Simulation summary

MgAs2O6 [P-31m], -2.4% uniaxial strain along [11-20] / TPSS / calculated direct band gap: 3.357 eV
SrCO3 [R3m], -0.75% uniaxial strain along [0001] / HSE06 hybrid DFT / cell volume per atom: 13 A^3/atom [observed: unstrained SrCO3 (Pnma): volume = 12.84 Å³/atom (diffraction)]
Rb2NaZnF6 [Fm-3m] / optPBE-vdW (remark: doubtful: the average over energy may be far from the value at the Fermi level itself, and can even change the other way) / near-Fermi-level density of states (DOS, window half-width ≈ 0.2 eV): 0.924 states/eV per atom
CaNa2Cl4 [C2/m] / DFT (PBEsol) (remark: without LO-TO splitting) / highest-frequency Γ mode without LO–TO splitting: 265 1/cm
η-Sn4Au [Ccce], +0.8% biaxial strain in the (001) plane / DFT-LDA / near-Fermi-level density of states (DOS, window half-width ≈ 0.2 eV): 0.469 states/eV per atom
BeZn3S2Se2 [Amm2] / PET-OMAD-S (machine-learned potential) / cell volume per atom: 19 A^3/atom
delafossite CuAlO2 [R-3m], +2% uniaxial strain along [0001] / PBEsol+DMFT / calculated energy band gap: 3.8 eV
SrMgZnGa2 [I-4m2], +1.5% biaxial strain in the (110) plane, other dimensions held / r2SCAN meta-GGA / calculated energy band gap: 0.0 eV
Al3NP2 [Imm2], at 20 GPa / r2SCAN meta-GGA / cell volume per atom: 14 A^3/atom
Ir2Hf2Ca [I4/mmm] / DFT-LDA / calculated energy band gap: 0.0 eV
CoMgSb [F-43m] / r2SCAN meta-GGA / cell volume per atom: 18 A^3/atom
PtCaSe6 [P-1] / r2SCAN meta-GGA / Voigt–Reuss–Hill shear modulus: 9.07 GPa / aggregate Young's modulus Y (VRH): 22.75 GPa / Poisson's ratio (Hill): 0.255 / longitudinal sound velocity vl (polycrystalline): 2.367 km/s / vt (polycrystal): 1.358 km/s
SnGe5C2 [Cmm2], at 8 GPa / GFN1-xTB (tight binding) (remark: doubtful: it relaxed to a cell whose proportions differ from the given one's by over 8%) / wavenumber of the lowest-lying optical phonon at the Brillouin zone centre (negative if imaginary): 51.26 1/cm
AuTe2S [Cm] / DFT (PBEsol) / near-Fermi-level density of states (DOS, window half-width ≈ 0.2 eV): 0.387 states/eV per atom / average Fermi velocity: 6.033 10⁵ m/s / Voigt–Reuss–Hill shear modulus: 11.99 GPa / aggregate Young's modulus Y (VRH): 32.76 GPa / free-carrier plasma energy averaged over all directions: 4.287 eV / ⟨ρλ⟩ (orientational average): 19.69 10⁻¹⁶ Ω m²
Al2InNAs2 [I-4m2], +2% biaxial strain in the (001) plane / r2SCAN meta-GGA / cell length a: 3.899 Å / lattice constant c: 15.30 Å / density: 4.749 g/cm3 / mean nearest-neighbor separation: 2.274 Å / minimum distance from In to its nearest neighbors: 2.569 Å / longest In bond length in the first coordination shell: 2.569 Å
SnZnF6 [R-3] / HSE06 hybrid DFT / density: 4.251 g/cm3 / mean nearest-neighbor separation: 1.977 Å / cell length a: 5.395 Å / lattice constant c: 13.86 Å / avg. NN distance at the Zn site (4 neighbors): 2.033 Å [observed: a = 5.216, c = 13.801 Å (diffraction)]
VOBr [Pmmn] / rVV10 / cell volume per atom: 18 A^3/atom [observed: volume = 17.92 Å³/atom (diffraction)]
perovskite ZnKF3 [Pm-3m], at 5 GPa / HSE06 hybrid DFT / cell length a: 4.003 Å / density: 4.180 g/cm3 / mean nearest-neighbor separation: 2.167 Å / minimum distance from K to its nearest neighbors: 2.831 Å / longest K bond length in the first coordination shell: 2.831 Å / volumetric strain: -5.508 % [observed: ZnKF3 (cubic perovskite, Pm-3m) at ambient pressure: a = 4.055 Å (X-ray diffraction); ZnKF3 (perovskite, Pm-3m) at ambient pressure: density = 4.02 g/cm³]
NbTa2LiO8 [C2] / DFT (PBEsol) (remark: doubtful: the cell isn't fully relaxed) / static dielectric constant ε0: 29
α-BeCl2 [Ibam] / HSE06+D3(BJ) / calculated direct band gap: 8.073 eV
GaIr2Hf [I4/mmm] / r2SCAN meta-GGA / cell volume per atom: 16 A^3/atom
Al5Mn [P-62m] / DFT-LDA / formation enthalpy: -0.1 eV per atom
W3Si5Ge [C2] / r2SCAN meta-GGA / average nearest-neighbor distance around Si (CN = 10): 2.629 Å / average nearest-neighbor distance around Ge (CN = 10): 2.643 Å
MoTiS4 [R3m], on the lattice of ZrMoS4 / optB88-vdW / near-Fermi-level density of states (DOS, window half-width ≈ 0.2 eV): 0.453 states/eV per atom
ZnAl [Cm], on the lattice of AlCu / r2SCAN meta-GGA / electron-phonon coupling constant λ: 0.450 / mean free path of electrons at 300 K: 14.22 nm
2H-NiBaO3, +1.5% biaxial strain in the (10-10) plane / DFT (PBEsol) / wavenumber of the lowest-lying optical phonon at the Brillouin zone centre (negative if imaginary): -43.69 1/cm
RbIBr2 [R-3m] / r2SCAN meta-GGA / wavenumber of the lowest-lying optical phonon at the Brillouin zone centre (negative if imaginary): 47.65 1/cm / orientationally averaged electronic relative permittivity εr,∞: 2.659 / static refractive index n(0) averaged over directions: 1.631 / refractive index difference ne − no: 0.559
Al2Cu2Pt [P3m1] / PET-MAD-S 1.6 (machine-learned potential) (remark: without LO-TO splitting) / highest-frequency Γ mode without LO–TO splitting: 363 1/cm
AlTi2C [R-3m] / OFR2 / near-Fermi-level density of states (DOS, window half-width ≈ 0.2 eV): 0.357 states/eV per atom / average Fermi velocity: 4.169 10⁵ m/s
Cu2GaSi [P4/mmm] / DFT-LDA (remark: doubtful: it includes the strain energy of another functional's geometry) / formation enthalpy: 0.1 eV per atom
AlAgSiS4 [I-4] / DFT (PBEsol) / θD^el: 320.8 K
Al7Co [P2/m] / DFT (PBEsol) / electrical resistivity at 300 K: 14 μΩ-cm